- TiNi (R-3m): r²SCAN+rVV10 V/N 13.7 A^3/atom [experiment: TiNi (P21/m): volume = 13.69 Å³/atom (diffraction)]
- Cs2BaZn2Te4 (C2/m): PBEsol+U calculated band gap E$_{g}$ 1.35 eV
- KUCuSe$_{3}$ (No. 63): PBEsol E$_{form}$ -0.98 eV per atom
- HfZr$_{2}$Mg$_{3}$ (No. 139): PET-OMAD-S (machine-learned potential) Hill-averaged shear modulus G$_{H}$ 30.71 GPa, modulus of elasticity (Hill average) 80.48 GPa, c$_{11}$ 141.6 GPa, c$_{12}$ 5.28 GPa, c$_{13}$ 65.42 GPa, c$_{33}$ 81.49 GPa
- La$_{12}$CoAuIn$_{4}$ (No. 189): r²SCAN+rVV10 D(E) averaged from about 0.4 eV below to about 0.4 eV above E$_{F}$ 1.071 states/eV per atom
- CrPd$_{12}$Sn$_{3}$ (No. 123): SevenNet-l3i5 (machine-learned potential) incompressibility 152 GPa
- NbW2AgAl5 (C2), +0.5% biaxial strain in the (100) plane: MACE-MPA-0 (machine-learned potential) ΔE vs. the undeformed cell 0.148 meV atom⁻¹, average of the two in-plane principal stresses (tension taken as positive) 0.479 GPa
- Pd$_{2}$NiSn (No. 123): RPA@r²SCAN (remark: doubtful: it includes the strain energy of another functional's geometry) E$_{form}$ -0.44 eV per atom
- Cs$_{2}$SiS$_{3}$ (No. 12): EV93 electron effective mass m* 1.59 mₑ
- L10 NiPt (P4/mmm), +4.5% shear strain between [001] and [100]: HSE06 calculated band gap E$_{g}$ 0.00 eV [experiment: unstrained Pt0.5Ni0.5 (alloy, disordered fcc, Fm-3m): band gap = 0 eV (a metal, no gap)]
- PbGeSeO6 (P312), -1.5% uniaxial strain along [0001]: LDA V/N 12.4 A^3/atom
- Co$_{10}$NiPtAl$_{4}$ (No. 44): PBEsol V/N 11.3 A^3/atom
- Fe6AlSnC2 (Fm-3m): HSE06 D(E) averaged from about 0.2 eV below to about 0.2 eV above E$_{F}$ 0.251 states/eV per atom, near-E$_{F}$ spin polarization -64.77 %, largest single-site spin moment (m$_{max}$) 2.325 μ_B
- RhCo6Pt (P4/mmm): MACE-MPA-0 (machine-learned potential) (remark: without LO-TO splitting) highest phonon wavenumber at q = 0 (without LO–TO splitting) 213 1/cm
- MgHfCu4 (F-43m): RPA@r²SCAN E$_{form}$ -0.11 eV per atom
- ordered Rb$_{2}$Zn$_{0.5}$Cd$_{0.5}$Ge$_{0.5}$Sn$_{0.5}$ (No. 8), Cm ordering, 50% unlike pairs: PBEsol V/N 37.0 A^3/atom
- KZrTe$_{2}$ (No. 160): TM V/N 30.4 A^3/atom
- cadmium metagermanate (CdGeO$_{3}$) (No. 167): r²SCAN+D3(BJ) hole effective mass (harmonic mean over directions) 1.933 mₑ
- lithium aluminum disulfide (LiAlS$_{2}$) (No. 122): MS0 V/N 19.6 A^3/atom
- Hg$_{4}$SnSe$_{2}$Te$_{3}$ (No. 166): r2SCAN density ρ 8.957 g/cc, ⟨d$_{NN}$⟩ 2.981 Å, unit-cell parameter a 4.243 Å, c-axis length 52.16 Å, ⟨d$_{NN}$⟩ (Hg site, 6-fold coordination) 3.022 Å
- Hf$_{3}$Ga$_{2}$ (No. 127): PBEsol D(E) averaged from about 0.2 eV below to about 0.2 eV above E$_{F}$ 1.034 states/eV per atom, Hill-averaged shear modulus G$_{H}$ 76.53 GPa, modulus of elasticity (Hill average) 192.2 GPa, c$_{11}$ 237.2 GPa, c$_{12}$ 67.85 GPa, c$_{13}$ 102.9 GPa
- LiRhSe$_{2}$ (No. 164), pressure: 4 GPa: HSE06 volumetric strain -5.737 %
- Ag$_{4}$Au$_{5}$Zn (No. 10), uniaxial [100] strain of -0.5%: HSE06 V/N 17.3 A^3/atom
- TiSn3S6Se2 (C2): PET-OMat-S (machine-learned potential) V/N 24.3 A^3/atom
- orthorhombic PVO$_{4}$ (No. 63), +−+− spin arrangement: HSE06 largest single-site spin moment (m$_{max}$) 1.867 μ_B [experiment: PVO4 (Cmcm): ordered moment = 0.8 μB (for V, at 2 K, by neutron diffraction, on a powder)]
- C2H8ClNOGe (P-1): LDA calculated band gap E$_{g}$ 3.81 eV
- ordered Sb$_{2}$S$_{1.5}$SeTe$_{0.5}$ (No. 156), uniaxial [1-100] strain of +1.5%: r²SCAN+D3(BJ) ΔE vs. the undeformed cell 1.225 meV atom⁻¹, uniaxial stress (tension positive) 0.986 GPa
- half-Heusler TiPtGe (No. 216), +2.4% shear deformation between [001] and [110]: HSE06 calculated min. direct gap 2.511 eV, hole effective mass (harmonic mean over directions) 0.599 mₑ, ΔE vs. the undeformed cell 2.957 meV atom⁻¹, tangential stress 2.269 GPa
- MgCd2Te3 (Cc), +1% uniaxial strain along [010]: MACE-MPA-0 (machine-learned potential) V/N 36.2 A^3/atom
- rutile vanadium dioxide, +0.75% shear deformation between [110] and [001]: r2SCAN ⟨d$_{NN}$⟩ 1.911 Å, shortest bond length from O to its first coordination sphere 1.909 Å, maximum first-shell bond length around oxygen 1.929 Å
- Sr2PbO2S2 (C2/m): mBJ calculated min. direct gap 2.247 eV
- moissanite-6H (silicon carbide), initial space group P63mc: r2SCAN E$_{form}$ -0.36 eV per atom [experiment: formation enthalpy = -65.2 kJ/mol (6H, 298 K)]